| formula | symmetry | system | theory | remark | work function [eV] | lab value |
|---|---|---|---|---|---|---|
| hexagonal titanium monoaluminide(112̄0) surface | #187 | t_film = 5.7 Å | DFT (PBE) | - | 3.3 | - |
| Cu4 Ni1 | - | (001)-oriented film, ~11 Å thick ({311} of the parent cubic lattice) | WC | - | 4.5 | - |
| trigonal Te | P3121 | (10-11) surface, 11.6 Å film | TPSS | - | 5.2 | Te (hexagonal, P3121): work function = 4.95 eV |
| monoclinic Fe1 S1 Te1(010) surface | #14 | t_film = 8.9 Å | DFT (LDA) | doubtful | 4.9 | - |
| NiS | Fm-3m | (001) surface, 11.6 Å film | DFT (PBEsol) | - | 5.3 | - |
| tetrataenite (NiFe) | - | (101) surface plane, t_film = 12.3 Å | DFT (PBEsol) | - | 4.8 | - |
| InBi | - | (100) film, about 10 Å thick, with Sb for the outermost Bi | PBEsol+D3(BJ) | - | 4.1 | - |
| tetragonal Al4 Cu1 Pt1(101) surface | #123 | t_film = 13.4 Å | DFT (LDA) | - | 4.5 | - |
| Ge1 In2 Te4 | - | 2D form | WC | - | 5.2 | - |
| Ta2NbSi6 | C222 | (001) surface, 6.6 Å film | WC | - | 4.2 | - |
| cubic metallic silver(001) surface | #225 | t_film = 10.3 Å | DFT (r2SCAN) | - | 4.1 | work function = 4.64 eV (fcc, single crystal, (001) face) |
| orthorhombic Na1 Sn2(100) surface | #69 | t_film = 11.6 Å | DFT (PBEsol) | - | 3.4 | - |
| L12 ZrIr3 | Pm-3m | (111) surface, 11.5 Å film | DFT (r2SCAN) | - | 4.7 | - |
| orthorhombic Cu1 S2 Zn1(010) surface | #26 | t_film = 6.5 Å | PBE+D3 | - | 5.7 | - |
| ordered Hf₀.₅Ti₀.₅Se₂ | - | Cl_Se (next to 2 Hf and 1 Ti) in a sheet, 4.17% Cl-doped | DFT (PBE) | - | 5.2 | - |
| CrB-type strontium monosilicide(001) surface | - | t_film = 12.2 Å | r2SCAN+rVV10 | - | 2.9 | - |
| CdGeSe3 | R3m | sheet, 1 layer | rVV10 | doubtful | 6.3 | - |
| FeB-type hafnium monosilicide(100) surface | - | t_film = 3.4 Å | WC | - | 3.2 | - |
| Pd | Fm-3m | (001) surface, 3.9 Å film | LDA+SOC | - | 5.5 | Pd (Fm-3m): work function = 4.97 eV (after 1000 h outgassing at 900 K, photoelectric) |
| orthorhombic Al1 B4 Mg1(100) surface | #71 | t_film = 7.6 Å | DFT (PBEsol) | - | 4.7 | - |
| trigonal S1 Se1 Ti1 | #156 | 2D form, 2 layers thick | optB88-vdW | - | 5.6 | - |
| orthorhombic C1 Hf2 N2 Zr1(010) surface | #44 | t_film = 4.5 Å | DFT (PBE) | - | 2.4 | - |
| vanadium oxymonochloride | - | S_Cl in a sheet, 25% S-doped | DFT (r2SCAN) | doubtful | 5.6 | - |
| rhombohedral C2 Nb1 Ti1(112̄0) surface | #166 | t_film = 9.3 Å | DFT (PBEsol) | - | 4.0 | - |
| orthorhombic platinum digermanide(010) surface | #58 | t_film = 6.2 Å | DFT (PBEsol) | - | 4.6 | - |
| monoclinic H1 Ta1 V1(010) surface | #8 | t_film = 8.1 Å | DFT (PBE) | - | 3.7 | - |
| Lu | P63/mmc | (0001) surface, 10.9 Å film | revPBE | - | 3.1 | Lu (P63/mmc): work function = 3.3 eV (experimental value quoted from Michaelson's 1977 compilation) |
| Ni2AsBi | P-6m2 | (11-20) surface, 5.7 Å film | DFT (r2SCAN) | - | 4.6 | - |
| Fe3CoB2 | Fmm2 | (110) surface, 5.3 Å film | DFT (LDA) | - | 4.8 | - |
| HfZrN2 | C2/m | (010) surface, 4.8 Å film | DFT (PBE) | - | 3.7 | - |
| hcp yttrium(112̄0) surface | - | t_film = 5.4 Å | DFT (PBE) | - | 2.9 | Y (hcp, P63/mmc): work function = 3.1 eV (polycrystal) |
| Re2 S6 W1 | - | 2D form | DFT (PBEsol) | - | 4.2 | - |